DFT results

LAK run on Cr4Ta5 (I4/mmm), biaxial ε_∥ = -3%, (110) plane finished: calculated E_gap = 0.00 eV
evGW@r2SCAN run on IrKTe2 (R-3m) finished: calculated E_gap = 1.59 eV
HSE06 run on Co8Ti3Sc (R3m) finished: calculated E_gap = 0.00 eV
HSE06 run on CaRuC (P4/nmm), at 6 GPa finished: calculated E_gap = 0.00 eV
GAM run on Ca3SiO (Imma), biaxial ε_∥ = -3%, (010) plane finished: calculated E_gap = 0.00 eV [measured: unstrained Ca3SiO (Imma): band gap = 0.87 eV (powder, diffuse reflectance)]
BEEF-vdW run on Ge4SO7 (R3) finished: calculated E_gap = 0.50 eV
HSE06 run on Cu2ZnGaTe4 (I-4) finished: calculated E_gap = 0.00 eV
HSE06 run on Li2UO4 (lithium monouranate) (I4/mmm) finished: calculated E_gap = 4.16 eV